Compound & Space group & Theory & Remark & Result & measured \\
\hline
O6 Sr1 Ta2 & P4/mmm & r2SCAN meta-GGA & - & m*$_{DOS}$ (electrons) 0.97 m₀; effective density of states at the conduction band edge at 300 K 2.4e+19 cm^-3; energy separation to the next conduction band 0.08 eV; hole effective mass m$_p$* 1.9 m₀; hole density-of-states effective mass 5.5 m₀; effective density of states in the valence band at 300 K 3.2e+20 cm^-3 & - \\
Mg1 Na2 Te4 Th1 & P2/m & r2SCAN+rVV10 & - & unsigned quadrupole coupling constant (QCC) of Th 694 MHz; highest ν$_{NQR}$(Th) 205 MHz & - \\
Ga1 Gd1 I1 & P$\bar{3}$m1 & r2SCAN+rVV10 & - & shortest Ga–Ga bond length 2.50 Å; first-neighbor distance r(Gd–Ga) 2.96 Å; first-neighbor distance r(Gd–I) 3.15 Å & - \\
Co4 Si2 Zr1 & P4$_2$/mnm & r2SCAN meta-GGA & metallic, and in good metals electrons carry most of the heat & ratio of bulk modulus to shear modulus 2.59; v$_l$ 6.14 km s⁻¹; transverse sound velocity 3.10 km s⁻¹; average sound speed v$_{avg}$ 3.48 km s⁻¹; θ$_D$ 444 K; lower limit of lattice thermal conductivity 1.3 W/(m K) & - \\
As2 Au1 Cs3 K2 & R$\bar{3}$m & r2SCAN+rVV10 & - & conduction-band effective mass 0.29 m₀ & - \\
S1 Te3 Tl2 Y2 & P3m1 & r2SCAN+rVV10 & - & E above hull 40 meV atom⁻¹; atomisation energy per atom 4.34 eV atom⁻¹; calculated density 6.53 g cm⁻³; formation enthalpy with spin-orbit coupling -1.300 eV atom⁻¹ & - \\
Am1 Sb1 & Fm$\bar{3}$m & r2SCAN+rVV10 & - & real dielectric function ε$_1$(633 nm) 2.0; optical dielectric constant (imaginary part, 633 nm) 6.4 & - \\
Ag2 Ca1 Ga2 & I4/mmm & r2SCAN meta-GGA & - & mean Bader effective charge Q$_B$ of Ca 1.44 e; mean Bader effective charge Q$_B$ of Ag -0.52 e; mean Bader effective charge Q$_B$ of Ga -0.20 e & - \\
Mg2 Pd9 Ta1 & P4/mmm & r2SCAN meta-GGA & metallic, and in good metals electrons carry most of the heat & ratio of bulk modulus to shear modulus 2.59; v$_l$ 4.74 km s⁻¹; transverse sound velocity 2.40 km s⁻¹; average sound speed v$_{avg}$ 2.69 km s⁻¹; θ$_D$ 323 K; lower limit of lattice thermal conductivity 0.86 W/(m K) & - \\
Ga2 La1 Mg1 Ni1 & Imm2 & r2SCAN meta-GGA & - & interband ε$_2$ at 0.5 eV 60; interband ε$_2$ at 0.75 eV 51; interband ε$_2$ at 1 eV 30; interband ε$_2$ at 1.25 eV 25; interband ε$_2$ at 1.5 eV 19; interband ε$_2$ at 2 eV 18 & - \\
Bi1 Rb3 Sc2 Se6 & C2/m & HSE06 hybrid DFT & - & computed lowest direct bandgap 3.20 eV; computed energy gap including spin-orbit interaction 2.51 eV; computed E$_g$^dir (with SOC) 2.54 eV & - \\
Ga1 Sb3 Zr5 & P6$_3$/mcm & r2SCAN meta-GGA & - & abs. cross section per particle volume (small sphere in water, 400–700 nm) 15 μm²/μm³; abs. cross section per particle volume (small sphere in water, 700–1350 nm) 4.7 μm²/μm³ & - \\
Am1 Fe1 Na1 O6 W1 & P2$_1$ & r2SCAN+U & - & average Bader volume of Na 8.3 Å^3; average Bader volume of Fe 9.3 Å^3; average Bader volume of Am 16.4 Å^3; average Bader volume of W 8.7 Å^3; average Bader volume of O 12.9 Å^3 & - \\
As2 Pd7 Zn1 & I4/mmm & r2SCAN meta-GGA & - & first-neighbor distance r(Pd–As) 2.47 Å; shortest Pd–Pd bond length 2.76 Å; first-neighbor distance r(Pd–Zn) 2.76 Å & - \\
V2WCr2 & Cmcm & r2SCAN meta-GGA & - & mean Bader effective charge Q$_B$ of V 0.54 e; mean Bader effective charge Q$_B$ of W -0.75 e; mean Bader effective charge Q$_B$ of Cr -0.16 e & - \\
Mg1 Pd2 Zn2 Zr1 & P$\bar{3}$m1 & r2SCAN meta-GGA & - & interband ε$_2$ at 0.5 eV 79; interband ε$_2$ at 0.75 eV 39; interband ε$_2$ at 1 eV 27; interband ε$_2$ at 1.25 eV 23; interband ε$_2$ at 1.5 eV 19; interband ε$_2$ at 2 eV 14 & - \\
Ag2 Cr2 Ge1 S6 & C2/m & r2SCAN meta-GGA & - & mean combined spin moment of each Cr atom and the polarization it induces 2.92 μ_B & - \\
Na3Y3PaS8 & R-3m & r2SCAN meta-GGA & - & ab-plane effective electron mass 0.99 m₀; electron effective mass along the c axis 1.0 m₀ & - \\
In2 O6 W1 & P4$_2$/mnm & HSE06 hybrid DFT & - & computed VBM–CBM gap 3.07 eV & - \\
Ge1 K1 Na1 O3 & Pna2$_1$ & r2SCAN meta-GGA & - & electron effective mass along the c axis 0.43 m₀; m$_e$* along a 0.45 m₀; electron mass parallel to the b-axis 0.47 m₀ & - \\
MgHfZn2 & P4/mmm & r2SCAN meta-GGA & - & elastic constant C$_{11}$ 183 GPa; elastic constant C$_{12}$ 13.9 GPa; elastic constant C$_{13}$ 80.4 GPa; elastic constant C$_{33}$ 132 GPa; elastic constant C$_{44}$ 86.9 GPa; elastic constant C$_{66}$ 44.5 GPa & - \\
W2IrPt & Pmmm & r2SCAN meta-GGA & - & shear elastic modulus 186 GPa; E-modulus 472 GPa; Poisson's ratio σ 0.27; calculated density 20.8 g cm⁻³; bulk modulus B 337 GPa; elastic anisotropy (universal index) 0.87 & - \\
Ge1 La2 S5 & P2$_1$/c & r2SCAN+rVV10 & - & cell volume per atom 25.6 Å3/atom & volume = 23.47 Å³/atom (diffraction) \\
Ba2 Ni1 O6 Ru1 & P6$_3$/mmc & r2SCAN+U & - & number of electrons in occupied 2p states per O atom 5.1; mean energy of the filled oxygen 2p states measured from the Fermi level -2.66 eV & - \\
double perovskite Ba$_2$MnMoO$_6$ & - & r2SCAN + spin-orbit coupling & - & anisotropy constant K -0.056 MJ/m³; magnetocrystalline anisotropy (MCA) -0.048 meV per magnetic atom & - \\
HCl & Cmc21 & r2SCAN+rVV10 & - & E above hull 0.0 meV atom⁻¹; atomisation energy per atom 2.46 eV atom⁻¹; calculated density 1.68 g cm⁻³ & density = 1.56 g/cm³ (solid, corrected to 0 K) \\
Mn1 Pd9 Y2 & P4/mmm & r2SCAN meta-GGA & - & bulk modulus B 143 GPa & - \\
Co1 Cs1 H6 K2 & R$\bar{3}$ & r2SCAN meta-GGA & - & conduction-band effective mass 0.69 m₀ & - \\
Cs1 Fe1 Mo2 O8 & P$\bar{3}$ & HSE06 hybrid DFT & - & maximum absolute site-projected moment within Fe spheres 4.08 μ_B & - \\
Ni4 Sc3 Zn4 & Immm & r2SCAN meta-GGA & - & real dielectric function ε$_1$(633 nm) -8.9; optical dielectric constant (imaginary part, 633 nm) 21 & - \\
F6 Ni2 Zn1 & P4$_2$/mnm & r2SCAN+U & - & ratio of bulk modulus to shear modulus 2.94; v$_l$ 6.05 km s⁻¹; transverse sound velocity 2.92 km s⁻¹; average sound speed v$_{avg}$ 3.29 km s⁻¹; θ$_D$ 436 K; lower limit of lattice thermal conductivity 1.3 W/(m K) & - \\
Na3 O8 Pd1 Tl3 & R$\bar{3}$m & r2SCAN meta-GGA & - & EFG V$_{zz}$ (Na) -0.61 ×10²¹ V/m²; η$_Q$(Na) 0.79; unsigned quadrupole coupling constant (QCC) of Na 1.54 MHz; highest ν$_{NQR}$(Na) 0.848 MHz; EFG V$_{zz}$ (Tl) 21.1 ×10²¹ V/m²; η$_Q$(Tl) 0.18 & - \\